- orthorhombic Zr3AlSi2S3 (space group Pmmn, #59): DFT-r2SCAN modulus of rigidity (G) 89 GPa, elastic modulus (E) 218 GPa
- orthorhombic Sb2O5 (space group Pnn2, #34): DFT-HSE06 calculated smallest valence-to-conduction band separation at the same k-point 2.66 eV, calculated energy gap including spin-orbit interaction 2.66 eV, density 6.37 g/cm^3, ΔE vs. competing phases 55 meV/atom; vs experimental value: Sb2O5 (C2/c): density = 6.7 g/cm³; Sb2O5 (phase not stated): band gap = 3.0 eV (anodic passive film on the metal)
- orthorhombic CoHfSi (space group Pnma, #62): DFT-r2SCAN density 10.25 g/cm^3, cohesion energy 6.06 eV per atom, total density of states (TDOS) at E_F 0.40 per eV per atom
- VMnAu2 (space group P4mm): DFT-r2SCAN modulus of rigidity (G) 46 GPa, elastic modulus (E) 124 GPa
- TaIr7 (space group P4/mmm): DFT-r2SCAN modulus of rigidity (G) 230 GPa, elastic modulus (E) 569 GPa
- LiGaSe2 (space group I-42d): an optimally tuned hybrid (PBE-based, with a spin-orbit correction) calculated E_g^dir − E_g (optimally tuned hybrid) 0.00 eV
- rhombohedral NiThB2O6 (space group R-3, #148), neutral oxygen vacancy: r2SCAN+U vacancy-induced change in total magnetic moment 0.00 μB
- tetragonal InRbO2 (space group I-42d, #122): r2SCAN+rVV10 calculated smallest valence-to-conduction band separation at the same k-point 2.21 eV
- triclinic Fe2Se3O10 (space group P-1, #2): r2SCAN+U magnetization M 0.00 μ_B/atom
- tetragonal Zn2Be2Ni4Si (space group I4mm, #107): DFT-r2SCAN mean atomic volume 10.4 A^3/atom
- rhombohedral Yb2Sr6As2Te5 (space group R-3m, #166): r2SCAN+rVV10 bulk modulus B 39 GPa
- orthorhombic Pd2Ta (space group Immm, #71), (110) facet: DFT-r2SCAN specific surface energy 2.04 J m-2
- orthorhombic Ir2Ni (space group Immm, #71), (101) facet: the study of adsorption in HSE06+D4 (starting from r2SCAN's structures) N adsorption energy (HSE06+D4) -0.43 eV, O adsorption energy (HSE06+D4) 0.66 eV, nitrogen adsorption energy minus oxygen adsorption energy using HSE06 with the D4 dispersion correction -1.09 eV
- CsTh2As3 (space group P-3m1): rev-vdW-DF2 calculated VBM–CBM gap 0.70 eV
- monoclinic TaDyCa2O6 (space group Pc, #7): DFT-r2SCAN electronic part of the relative permittivity (ε_el) 3.99, lowest zone-center optical phonon frequency 46 1/cm, maximum phonon frequency ω_max at Γ (with NAC) 760 1/cm
- TiV4Ge3 (space group I4/mcm): DFT-r2SCAN bulk modulus B 125 GPa
- hexagonal AgBaP (space group P6_3/mmc, #194): DFT-HSE06 calculated smallest valence-to-conduction band separation at the same k-point 1.18 eV, calculated energy gap including spin-orbit interaction 0.74 eV
- monoclinic Ta3Hf5N12 (space group Pm, #6): DFT-r2SCAN E_f -1.50 eV per atom
- CsMgHfF7 (space group Cmcm): r2SCAN+rVV10 density 5.36 g/cm^3, ΔE vs. competing phases 32 meV/atom, cohesion energy 5.42 eV per atom
- La2Sn2O7 (space group Fd-3m): DFT-r2SCAN E_f -2.82 eV per atom; vs experimental value: formation enthalpy = -3091 kJ/mol, or -2.912 eV/atom (drop solution calorimetry with the oxides' enthalpies)
- Ta8SeS (space group C2/m): DFT-r2SCAN density 14.27 g/cm^3, ΔE vs. competing phases 102 meV/atom, cohesion energy 7.20 eV per atom, total density of states (TDOS) at E_F 0.69 per eV per atom
- tetragonal Zn2Hg2Ag3 (space group I4/mmm, #139): DFT-r2SCAN density 11.37 g/cm^3, ΔE vs. competing phases 53 meV/atom, cohesion energy 1.76 eV per atom, total density of states (TDOS) at E_F 0.23 per eV per atom
- rhombohedral Hf6BaN9 (space group R-3, #148), temperature: 1200: PET-MAD thermal expansion anisotropy (α_max − α_min along the cell axes) from 300 K to 1200 K in MD with a universal potential 3.2 ppm/°C
- rhombohedral TiHf4N5 (space group R-3m, #166), (10-110) facet: DFT-r2SCAN (remark: on (1 0 −1 10), with the saddle 0.55 eV below the gas) ΔE‡_diss from H2O(g) (r²SCAN) 0.00 eV
- Ca3Sc8In3S16 (space group R-3m): DFT-r2SCAN bulk modulus B 51 GPa
- PrNiSb2 (space group P4/nmm): DFT-r2SCAN density 7.67 g/cm^3, ΔE vs. competing phases 44 meV/atom, total density of states (TDOS) at E_F 0.57 per eV per atom
- hexagonal Al2Ag3C (space group P6_3/mmc, #194), (0001) facet, slab: large: RPBE RPBE adsorption energy of O 1.91 eV
- orthorhombic Al20Ga3Nb5Ti2 (space group Cmmm, #65): DFT-r2SCAN mean atomic volume 15.7 A^3/atom
- NdTaO4 (space group P2/c): DFT-PBEsol mean atomic volume 13.1 A^3/atom; vs experimental value: NdTaO4 (C2/c): volume = 13.06 Å³/atom (diffraction)
- CsZr3N4 (space group R-3m): r2SCAN+rVV10 mean atomic volume 14.6 A^3/atom
- TlY(C2O4)2·4H2O (space group I41/a): DFT-HSE06 calculated VBM–CBM gap 4.07 eV
- tetragonal AlZn2PN4 (space group I-4, #82): DFT-r2SCAN bulk modulus B 204 GPa